- monoclinic HfTa$_{3}$C$_{4}$ (space group C2/m, #12): PET-OMat-S (machine-learned potential) volume per atom 11.5 Å³/atom
- orthorhombic TaNbO$_{4}$ (space group Cmmm, #65), at 10 GPa: PBEsol volume per atom 11.3 Å³/atom
- orthorhombic RuNbO$_{4}$ (space group Cmmm, #65), +2.4% biaxial strain in the (001) plane: MACE-MPA-0 (machine-learned potential) volume per atom 12.0 Å³/atom
- In3GaSe4 (space group Pm): r²SCAN+D3(BJ) volume per atom 28.2 Å³/atom
- orthorhombic PtAgCuAl (space group Pmmm, #47), +1% biaxial strain in the (001) plane: PET-MAD-S 1.6 (machine-learned potential) volume per atom 14.6 Å³/atom
- orthorhombic Ba$_{2}$ScNbO$_{6}$ (space group Amm2, #38): PBE volume per atom 14.6 Å³/atom
- tetragonal KNi$_{2}$PBr (space group I4mm, #107), at 2 GPa: PBE volume per atom 19.6 Å³/atom
- TiW (space group Cmmm): EAM (force field) volume per atom 16.8 Å³/atom
- monoclinic W$_{2}$V$_{2}$S$_{3}$Se$_{5}$ (space group Pm, #6): PBE+D3(BJ) volume per atom 18.5 Å³/atom
- Al2GaInP4 (space group R3m), biaxial ε_∥ = +1.5%, (10-10) plane: PBE+D3 volume per atom 22.6 Å³/atom
- orthorhombic Cs$_{2}$CuNbSe$_{4}$ (space group Fddd, #70): PBEsol volume per atom 32.6 Å³/atom; vs experiment: volume 33.39 Å³/atom (293 K, diffraction)
- rhombohedral InAlO$_{3}$ (space group R3c, #161): MACE-MPA-0+D3(BJ) (machine-learned potential) volume per atom 10.3 Å³/atom